Q: What does r2SCAN give for rhombohedral Zr2In2N [R-3m]?
A: The bulk resistivity at room temperature is 32 μΩ-cm.

Task: estimate the HSE06 result for monoclinic AlIn2Se2S2 [C2/m].
Answer: longitudinal sound speed in the polycrystalline material 4.265 km s⁻¹, vt (polycrystal) 2.423 km s⁻¹ and elastic Debye temperature θD 286.1 K

Task: estimate the r2SCAN result for cubic VPd3 [Pm-3m] (+1.6% isotropic strain within the (111) plane) (remark: not the ground state).
Answer: net spin moment 0.4 μB per atom

Task: estimate the HSE06 result for cubic ordered InAs0.25P0.75 [Pm-3m] (uniaxial strain ε = +1% along [110]) (remark: doubtful: the k-mesh, or the interpolation on it, may be too coarse).
Answer: electronic density of states near the Fermi level (within about 0.2 eV) 0.354 states/eV per atom

Task: estimate the rev-vdW-DF2 result for tetragonal CsCuC2 [P4/mmm].
Answer: average volume per atom 28 A^3/atom

Task: estimate the r2SCAN+D3(BJ)-ATM+SOC result for monoclinic GeTiO4 [Cc] (+2% isotropic strain within the (100) plane) (remark: doubtful: the cells may differ in a second way, such as a distortion that only some of them made, so their differences needn't come from the stated change).
Answer: average volume per atom 19 A^3/atom

Task: estimate the r2SCAN+D3(BJ) result for triclinic nitrogen [P-1] (2 GPa) (remark: doubtful).
Answer: calculated band gap 7.1 eV
Experiment gives N2 (Pa-3) an optical gap of 8.5 eV (film, 6 K, VUV absorption).

Q: What does PBEsol give for tetragonal K2SbO3F [I4mm]?
A: The calculated min. direct gap is 1.667 eV.

Task: estimate the r2SCAN result for trigonal La2Pt2SbP [P3m1].
Answer: ΔEf -1.4 eV per atom

Task: estimate the N12 result for SrVNiAs2 [I-4m2].
Answer: average volume per atom 18 A^3/atom

Task: estimate the PBEsol result for RbScZnBrCl5 [P1].
Answer: ω_max(Γ) of the simulation cell 316.7 cm^-1 and excess enthalpy over a mechanical mixture of P312 RbScZnBr6 and P312 RbScZnCl6 -0.281 meV per atom

Q: What does HSE12s give for tetragonal CoPdPt2N [P4/mmm] (remark: doubtful: it relaxed to a cell whose proportions differ from the given one's by over 8%)?
A: The calculated band gap is 0.0 eV.

Q: What does bond-order (force field) give for cadmoselite (cadmium selenide) (uniaxial strain ε = -1.5% along [11-20])?
A: The average volume per atom is 27 A^3/atom.
Experiment gives unstrained CdSe (P63mc) a volume of 28.05 Å³/atom (diffraction).

Task: estimate the PBEsol result for rhombohedral SrCaBiI [R3m].
Answer: calculated min. direct gap 1.022 eV

Task: estimate the HSE06 result for orthorhombic Cs2H2FI3 [Fmm2] (remark: without LO-TO splitting).
Answer: ω_max(Γ) 3413 cm^-1

Task: estimate the optB88-vdW result for BaSr2Zn3O6 [C2] (at 1.5 GPa).
Answer: calculated band gap 2.4 eV